Computed values

Cu in Fm-3m | PET-OMat-S (machine-learned potential) | G_Hill: 48.93 GPa | modulus of elasticity (Hill average): 132.0 GPa | C11: 177.9 GPa | C12: 128.9 GPa | C44: 77.52 GPa | Poisson's ratio νH in the Hill approximation: 0.349 [experimental value: shear modulus = 45 GPa (fcc), Young's modulus = 129.8 GPa (fcc), C11 = 176.2 GPa (0 K, adiabatic), C12 = 123 GPa (fcc, single crystal, 298 K), C44 = 75.39 GPa (single crystal, 300 K), Poisson's ratio = 0.343 (annealed)]
Mg3RuC4 in Immm | MACE-MPA-0 (machine-learned potential) | G_Hill: 53.62 GPa | modulus of elasticity (Hill average): 137.7 GPa
TaV2N3 in P-6m2 | MACE-MPA-0 (machine-learned potential) | G_Hill: 98.52 GPa | modulus of elasticity (Hill average): 261.7 GPa | C11: 429.3 GPa | C12: 176.8 GPa | C13: 147.8 GPa | C33: 483.0 GPa
Pt3NiGe2Si2 in Pm | PET-OMat-S (machine-learned potential) | G_Hill: 48.52 GPa | modulus of elasticity (Hill average): 130.6 GPa | Poisson's ratio νH in the Hill approximation: 0.346 | vL (polycrystal): 4.250 km s⁻¹ | polycrystalline transverse sound velocity: 2.063 km s⁻¹ | Debye temperature from elastic constants: 277.5 K